Calculated properties

CrAu<sub>4</sub> (C2/m) by HISS → density of states within about 0.4 eV of the Fermi level 0.230 states/eV per atom, largest spin moment on one atom 4.219 μB; vs measured: CrAu4 (Au4X structure, I4/m): ordered moment 3.2 μB (for Cr, literature magnetic measurement)
YSc<sub>2</sub>C<sub>2</sub> (P-3m1) by PBEsol → density of states within about 0.4 eV of the Fermi level 0.512 states/eV per atom, highest zone-centre vibration of the computed cell 580.4 cm⁻¹, energy of mixing from Y3C2 and Sc3C2 in the P-3m1 structure 37.08 meV/atom
TiMo2Al9 (Fmmm) by WC → density of states within about 0.4 eV of the Fermi level 0.383 states/eV per atom
In<sub>3</sub>GaN<sub>2</sub>SbAs (Cm) by LDA → density of states within about 0.4 eV of the Fermi level 0.122 states/eV per atom, energy of mixing from In3GaN2As2 and In3GaN2Sb2 in the Cm structure -3.236 meV/atom
Ta<sub>4</sub>Pt (Fmmm) by WC → density of states within about 0.4 eV of the Fermi level 1.005 states/eV per atom
Nb<sub>2</sub>PtCu (C2/m) by r2SCAN → density of states within about 0.4 eV of the Fermi level 0.672 states/eV per atom, highest zone-centre vibration of the computed cell 259.2 cm⁻¹
TaW<sub>2</sub>N<sub>3</sub> (P6<sub>3</sub>mc) by MS1 → density of states within about 0.4 eV of the Fermi level 0.658 states/eV per atom
Ag<sub>4</sub>SnSb (P4mm) by PBEsol → density of states within about 0.4 eV of the Fermi level 0.305 states/eV per atom
Ga<sub>3</sub>N<sub>2</sub>As (P3m1), +1% isotropic strain within the (10-10) plane by HSE06 → density of states within about 0.4 eV of the Fermi level 0.062 states/eV per atom, energy relative to the unstrained cell 2.327 meV/atom, mean in-plane stress, positive in tension 2.513 GPa
TiMnAlGa (I4/mmm) by PBEsol → density of states within about 0.4 eV of the Fermi level 0.700 states/eV per atom, spin polarisation near the Fermi level -10.80 %, shear modulus (Hill average) 77.54 GPa, Young's modulus (Hill average) 194.7 GPa, highest zone-centre vibration of the computed cell 333.8 cm⁻¹, largest spin moment on one atom 2.353 μB
ZrAuAgZn (Imm2) by LDA → density of states within about 0.4 eV of the Fermi level 0.409 states/eV per atom
Au<sub>3</sub>Sn<sub>6</sub>BiSb<sub>2</sub> (C2/m), ε_[001] = -0.75%, uniaxial by HISS → density of states within about 0.4 eV of the Fermi level 0.373 states/eV per atom, energy relative to the unstrained cell 0.172 meV/atom, uniaxial stress, positive in tension -0.423 GPa
V2H (I41/amd) by PBEsol → density of states within about 0.4 eV of the Fermi level 0.714 states/eV per atom
YSc<sub>3</sub>C<sub>2</sub> (R-3m) by SCAN → density of states within about 0.4 eV of the Fermi level 0.673 states/eV per atom
BaCdAu<sub>2</sub>Ag (F222) by PBEsol → density of states within about 0.4 eV of the Fermi level 0.406 states/eV per atom
Hf<sub>5</sub>FeS<sub>6</sub> (P-31m) by optPBE-vdW (remark: not the ground state) → density of states within about 0.4 eV of the Fermi level 0.540 states/eV per atom, spin polarisation near the Fermi level 4.36 %, largest spin moment on one atom 2.794 μB